In6P3SbAs2 (C2/m) / DFT-r2SCAN / V/N: 22.7 Å³/atom
rock-salt CaTe (Fm-3m) / DFT-r2SCAN / V/N: 32.5 Å³/atom [observed: volume = 31.93 Å³/atom (diffraction)]
TaWMoRu (F-43m, cubic) / PET-OMAD-S (machine-learned potential) / E_f: -0.10 eV per atom
ordered ZnSe0.125Te0.875 (P-42m, tetragonal) / DFT-r2SCAN / V/N: 27.8 Å³/atom
NbVO5 (Ama2, orthorhombic), +3.6% biaxial strain in the (001) plane, other dimensions held / DFT-r2SCAN / static relative permittivity: 15.4
Sr2H3F (Pn-3m, cubic) / DFT-r2SCAN / electron band mass: 0.55 m₀
Ba2SrIn2As3P (Cm, monoclinic) / DFT-r2SCAN / V/N: 29.9 Å³/atom
TaCo2As2 (P-3m1, trigonal) / MS0 / theoretical energy band gap: 0.00 eV
PtAg2 (I4/mmm, tetragonal) / DFT-r2SCAN / phonon-limited basal-plane resistivity at 300 K: 3.013 μΩ cm / phonon-limited resistivity along the c axis at 300 K: 3.881 μΩ cm / dimensionless electron–phonon coupling λ_el-ph: 0.173 / electronic mean free path ℓ at 300 K: 30.90 nm
MgGa2Se4 (Cmcm) / DFT-PBEsol / theoretical energy band gap: 0.00 eV [observed: MgGa2Se4 (defect chalcopyrite-like, tetragonal, I-4): band gap = 2.96 eV (powder, 300 K, UV-Vis-NIR diffuse reflectance)]
Hf4N4At3Br (Fmm2, orthorhombic) / PET-MAD-S 1.6+D3(BJ) (machine-learned potential) / incompressibility: 43 GPa
FrCsBaSrF6 (F-43m) / AM05 (remark: doubtful: it includes the strain energy of another functional's geometry) / enthalpy of mixing ΔH_mix from the Fm-3m end members Fr2BaSrF6 and Cs2BaSrF6: 0.046 meV per atom